Computed values

Task: estimate the DFT-r2SCAN result for zinc scandium oxide (Zn2Sc2O5) (space group No. 160).
Answer: theoretical minimum direct band gap 3.08 eV

Q: What does r2SCAN+U give for cobalt iron oxide (Co2FeO4) (space group No. 74)?
A: The theoretical minimum direct band gap is 1.51 eV.

Task: estimate the HSE06+D3 result for InSb2S4I (space group No. 12).
Answer: theoretical minimum direct band gap 1.48 eV, theoretical SOC-corrected band gap 1.07 eV, density 5.43 g cm⁻³ and E_hull (compound itself excluded from the hull) 28 meV atom⁻¹

Task: estimate the DFT-HSE06 result for Sr2Ca2NF5 (space group No. 71).
Answer: theoretical minimum direct band gap 3.29 eV, density 3.64 g cm⁻³ and E_hull (compound itself excluded from the hull) 61 meV atom⁻¹

Task: estimate the DFT-HSE06 result for cesium gold chloride (Cs4AuCl3) (space group No. 65).
Answer: theoretical minimum direct band gap 4.11 eV and theoretical SOC-corrected band gap 3.93 eV

Task: estimate the DFT-HSE06 result for orthorhombic Cu3AsS4.
Answer: theoretical minimum direct band gap 0.94 eV and theoretical SOC-corrected band gap 0.94 eV
Experiment gives it a smallest direct gap of 1.44 eV (optical and photocurrent spectra) and a band gap of 1.24 eV.

Q: What does DFT-HSE06 give for copper mercury aluminum selenide (CuHg2AlSe4) (space group No. 82)?
A: The theoretical minimum direct band gap is 0.86 eV, the theoretical SOC-corrected band gap is 0.78 eV, the density is 6.61 g cm⁻³ and the E_hull (compound itself excluded from the hull) is 5 meV atom⁻¹.

Q: What does DFT-HSE06 give for Y2O2Te (space group I4/mmm)?
A: The theoretical minimum direct band gap is 3.03 eV.

Q: What does DFT-HSE06 give for magnesium tin phosphide (MgSnP2) (space group No. 122)?
A: The theoretical minimum direct band gap is 2.14 eV and the theoretical SOC-corrected band gap is 2.13 eV.

Task: estimate the DFT-HSE06 result for lithium bismuth oxide (Li5BiO5) (space group No. 12).
Answer: theoretical minimum direct band gap 3.54 eV

Q: What does DFT-HSE06 give for RaErAuTe3 (space group Cmcm) (remark: 4f levels left out)?
A: The theoretical minimum direct band gap is 1.53 eV.

Q: What does DFT-HSE06 give for Ba3Si2As4 (space group No. 15)?
A: The theoretical minimum direct band gap is 1.46 eV, the theoretical SOC-corrected band gap is 1.35 eV, the density is 4.62 g cm⁻³ and the E_hull (compound itself excluded from the hull) is -20 meV atom⁻¹.

Q: What does HSE06+D3 give for Cu2CdGeTe3Se (space group No. 8)?
A: The theoretical minimum direct band gap is 0.88 eV, the theoretical SOC-corrected band gap is 0.62 eV, the density is 6.17 g cm⁻³ and the E_hull (compound itself excluded from the hull) is 8 meV atom⁻¹.

Task: estimate the DFT-HSE06 result for Tb3Si2S8I (space group No. 15) (remark: 4f levels left out).
Answer: theoretical minimum direct band gap 3.38 eV and theoretical SOC-corrected band gap 3.28 eV

Q: What does DFT-HSE06 give for BiAsS3 (space group Pnma)?
A: The theoretical minimum direct band gap is 1.81 eV and the theoretical SOC-corrected band gap is 1.30 eV.

Q: What does DFT-HSE06 give for yttrium iron chromium oxide (Y2FeCrO6) (space group No. 14)?
A: The theoretical minimum direct band gap is 3.08 eV.